Computed values

- RbH2PO4 in I-42d: optB88-vdW lattice constant a 7.547 Å, lattice constant c 7.250 Å [observed: a = 7.58, c = 7.28 Å (H2_2 (KH2PO4 type))]
- KSbSe2 in P-1: r2SCAN lattice constant a 6.535 Å, lattice constant b 6.520 Å, lattice constant c 12.510 Å, cell angle α 98.15 degrees, cell angle β 99.22 degrees, cell angle γ 102.35 degrees
- monazite-type cerium phosphate: BLYP lattice constant a 6.593 Å, lattice constant b 7.174 Å, lattice constant c 8.348 Å, cell angle β 125.70 degrees [observed: b = 7.016 Å (diffraction, on the paper's own axes)]
- Na₂B₈O₁₃ (disodium octaborate) in P2₁/c: LAK lattice constant a 8.322 Å, lattice constant b 17.712 Å, lattice constant c 6.479 Å, cell angle β 98.06 degrees